Within PET-OMat-S (machine-learned potential), Ga3AlBP5 (#160) is found to have a volume of 19.0 A^3/atom. C18H14O2Se2 (#2) (+0.75% biaxial strain in the (010) plane) was studied in rVV10 (remark: doubtful), where its hole effective mass (harmonic mean over directions) equals 1.600 m_e. Ta7Ni (#200) was studied in hybrid DFT (HSE06), where its calculated E_g equals 0.00 eV. Within hybrid DFT (HSE06), double perovskite Ba2FeMoO6 (#225) (remark: doubtful) is found to have a magnetization M of 0.40 μB per atom. Measurements on it find a saturation moment per atom of 0.39 μB (powder, 5 K, SQUID magnetometry at 5 T). Within DFT-LDA, SnV2S5Te (#156) (remark: doubtful: it includes the strain energy of another functional's geometry) is found to have a formation energy of -0.58 eV atom⁻¹. Within DFT (r2SCAN), Mg2Pt5P2 (#123) is found to have a mass per unit volume of 13.01 g/cm3, an average nearest-neighbour interatomic distance of 2.471 Å, an a of 4.062 Å, a length of lattice vector c of 8.402 Å and a mean distance between the Pt site and its first-shell neighbors of 2.693 Å. Within DFT (PBEsol), SrFe2Se6 (#162) is found to have a magnetization M of 0.19 μB per atom. Within DFT (r2SCAN), Cd2OTe (#122) (+0.75% biaxial strain in the (100) plane) is found to have a volume of 24.0 A^3/atom. CoPt4Ni3Si4 (#6) (-3% biaxial strain in the (001) plane) was studied in DFT (r2SCAN), where its maximum first-shell bond length around nickel equals 2.854 Å and its out-of-plane strain normal to (001) equals 3.741 %. Nb11W (#71) (at 20 GPa) was studied in DFT (r2SCAN), where its DOS near E_F (about ±0.4 eV) equals 1.167 states/eV per atom. BaSrTl4O4 (#10) was studied in revM06, where its calculated smallest direct gap equals 3.878 eV. Within PET-MAD-S 1.6 (machine-learned potential), BeCu2HfTe4 (I-4) is found to have an elastic stiffness constant C44 of 16.17 GPa, a Poisson's ratio ν_H in the Hill approximation of 0.394, an isotropic aggregate V_P of 3.388 km/s, a speed of sound (shear waves, polycrystal) of 1.417 km/s and a Debye temperature derived from elastic moduli of 158.9 K. Within DFT (PBEsol), Pt5Sn2 (#123) is found to have a wavenumber of the lowest-lying optical phonon at the Brillouin zone centre (negative if imaginary) of 69.52 cm-1. Within SevenNet-0 (machine-learned potential), BaCu2AlS4 (#121) is found to have a wavenumber of the lowest-lying optical phonon at the Brillouin zone centre (negative if imaginary) of 58.11 cm-1. Within PET-MAD-S 1.6 (machine-learned potential), La4CuAg2In (#166) is found to have a formation energy of -0.33 eV atom⁻¹. YCoIr4 (#65) (at 10 GPa) was studied in DFT (PBEsol), where its volume equals 15.5 A^3/atom.